Calculated properties

r²SCAN run on tungsten trioxide (space group #4) finished: cell volume per atom = 13.5 Å³ per atom; vs experiment: WO3 (P21/c): volume 13.24 Å³/atom (diffraction)
r²SCAN+D4 run on GeI2Y2 (space group #166) finished: incompressibility = 24 GPa
PBEsol, with HSE06's band energies run on AsBe2N3 (space group #44), carriers: holes finished: abs(S) at nh = 10¹⁸ cm⁻³ (same model) = 590 uV/K, density of states effective mass m*d of holes from HSE06 bands = 2.91 m_0
r²SCAN+rVV10 run on LN-type zinc metatitanate finished: net magnetization = 0.00 μ_B/atom
r²SCAN+rVV10 run on AlCd3CuTe5 (space group #1) finished: heat of formation = -0.46 eV per atom
HSE06 run on Ca2Hf5O12 (space group #2) finished: net magnetization = 0.00 μ_B/atom
r²SCAN run on AlF7Mg2 (space group #12) finished: cell volume per atom = 12.2 Å³ per atom
G₀W₀@r²SCAN, with spin-orbit coupling where it matters, at 300 K run on Al2Ge4O9 (space group #146), start: r²SCAN, carriers: holes finished: valence-band density of states mass from G₀W₀ = 0.77 m_0
PBEsol run on ScTe6Y (space group #38) finished: calculated density = 6.61 g/cm^3, energy above the lowest-energy combination of other phases = 19 meV per atom, total density of states (TDOS) at EF = 0.28 per eV per atom
r²SCAN+rVV10 run on silicon diselenide(110) slab (space group #122) finished: surface energy γ = 0.67 J m⁻²
PBEsol run on Sc3FeCo8Al4 (space group I4/mmm) finished: incompressibility = 171 GPa
r²SCAN run on CuLiSi (space group #194) finished: bulk resistivity at room temperature = 16.7 uOhm cm
phonons alone in PBEsol, with the spins held in order, at 300 K run on Co3Cu (space group Pm-3m) finished: phonon-limited electrical resistivity at 300 K = 3.24 uOhm cm, phonon-limited electron mean free path at 300 K = 41.1 nm
r²SCAN run on MgNi3O7(001) slab (space group #2), NSP calculation (remark: may be polar) finished: surface energy γ = 0.72 J m⁻²
r²SCAN0 run on rubidium hexafluoroplumbate (space group #164) (remark: without LO-TO splitting) finished: top zone-centre optical mode = 549 cm^-1
r²SCAN+U run on MgNiO2 (space group #131) finished: cell volume per atom = 9.2 Å³ per atom
r²SCAN+U run on O6Pb2TiV (space group #99) finished: incompressibility = 71 GPa
r²SCAN run on Ho6O12Re (space group #148) (remark: 4f moments left out; the magnetic order is undecided) finished: net magnetization = 0.05 μ_B/atom
r²SCAN run on KLiNaP7 (space group #19) finished: cell volume per atom = 24.4 Å³ per atom
r²SCAN run on FrNb3O8 (space group #11), temperature: 300 finished: largest eigenvalue of κ_lat (r2SCAN, phonon BTE, T = 300 K) = 1.76 W/(m K), mean κ_lat at 300 K with no phonon–isotope scattering (r2SCAN phonon BTE) = 1.23 W/(m K), 4-phonon to total scattering rate ratio for heat-carrying modes (phonon BTE, r2SCAN, 300 K) = 13.4 %, phonon mean free path at which the normalized cumulative κL reaches 0.5 (BTE with r2SCAN, T = 300 K) = 6.6 nm, κL along a at 300 K (BTE, r2SCAN) = 0.59 W/(m K), phonon thermal conductivity along b at 300 K from r²SCAN Boltzmann transport calculations = 1.33 W/(m K)
r²SCAN run on AsGe2Ni10O16 (space group #166) finished: cell volume per atom = 9.9 Å³ per atom
AMSET without the carriers' screening of phonons (r²SCAN's bands fitted to HSE06's, with spin-orbit coupling) run on CdMg2O3 (space group #164) finished: n-type carrier mobility at 900 K computed with AMSET = 12 cm²/(V s), AMSET power factor at 900 K and optimal electron doping = 2.1 μW/(cm K²), Seebeck coefficient calculated with AMSET at 900 K and an electron concentration of 10¹⁹ cm⁻³ = -274 uV/K, maximum figure of merit zT under electron doping at 900 K using an assumed lattice thermal conductivity = 0.16, AMSET electron mobility along the second-best axis at 900 K = 12 cm²/(V s), polar optical phonon scattering rate of electrons in the pure crystal at 900 K = 375.8 per ps
r²SCAN+rVV10 run on Be3P2 (space group P213) finished: net magnetization = 0.00 μ_B/atom
HSE06 run on CsF5GaLi (space group #15) finished: computed Eg (direct) = 8.44 eV
r²SCAN run on Nb3WO5 (space group Amm2) finished: incompressibility = 239 GPa
vdW-DF-cx run on AsSe2Te (space group #1) finished: net magnetization = 0.00 μ_B/atom
r²SCAN run on hexagonal Si5Y3 finished: mean imaginary relative permittivity ε″ due to interband transitions in the 800–2500 nm range = 31.0, average 700–1350 nm optical absorption per particle volume for a small spherical nanoparticle in water = 4.8 μm² per μm³, average 400–700 nm optical absorption per particle volume for a small spherical nanoparticle in water = 12.2 μm² per μm³
G₀W₀@r²SCAN run on Ca2H3InO4 (space group #160), gap: G0W0 finished: computed G0W0 direct quasiparticle gap = 2.80 eV
r²SCAN+U run on iron antimonate (space group #109) finished: heat of formation = -1.69 eV per atom
r²SCAN run on TaW(103) slab (space group #129) finished: electron work function = 4.40 eV
r²SCAN+U run on Ca3WO6 (space group R3), (10-17) surface (remark: may be polar) finished: surface energy γ = 1.21 J m⁻²
r²SCAN+rVV10 run on aluminum antimonide(100) slab (space group #205) finished: IP = 4.97 eV; vs experiment: AlSb (phase not stated): ionisation energy 5.22 eV (photothreshold)